Er(ClO4)3 (P63/m): calculated and measured properties

### Volume
| source | value | notes |
|---|---|---|
| DFT-r2SCAN | 12.79 Å³/atom | calculated |
| expt. | 12.81 Å³/atom | diffraction |